Simulation summary

wurtzite gallium(III) phosphide by PW91 → cell volume per atom 21.2 A^3/atom [experiment: GaP (F-43m): volume = 20.24 Å³/atom (diffraction)]
orthorhombic antimony sulfide iodide (Pnma) by PET-OMat-S+D3(BJ) (machine-learned potential) → ΔHf -0.55 eV atom⁻¹ [experiment: SbSI (phase not stated): formation enthalpy = -25.4 kcal/mol (vapour pressure measurement)]
trigonal Co2Cu2AlIn (P3m1), 1/1 SL by PBE → crystal density 7.630 g cm⁻³, average nearest-neighbor distance ⟨dNN⟩ 2.554 Å, a-axis length 2.793 Å, c 12.46 Å, average distance d_avg from Al to the 12 nearest atoms 2.672 Å, average distance d_avg from In to the 12 nearest atoms 2.796 Å
HfNbSi2C4 (P3m1), 1 + 1 superlattice by PW91 → computed band gap 0.00 eV
ordered In0.5Ga0.5S, free-standing 2D crystal, double layer, interlayer rotation 180°, S at the In top site by HSE06 (remark: doubtful) → ionization energy 6.82 eV
monoclinic ordered MoSe0.25Te1.75 (Pm) by GLLB-SC (remark: doubtful) → electron effective mass m* 0.54 m_e
monoclinic PdPtGe2 (P21/c), 2/2 SL by PBE → crystal density 11.10 g cm⁻³, average nearest-neighbor distance ⟨dNN⟩ 2.514 Å, a-axis length 7.360 Å, cell length b 6.246 Å, c 5.818 Å, β angle of the conventional unit cell 90.09 degrees
SnSb2Te4, free-standing 2D crystal, 2L, θ = 180°, Te atop Te by HSE06@PBE → CBM depth below vacuum 4.09 eV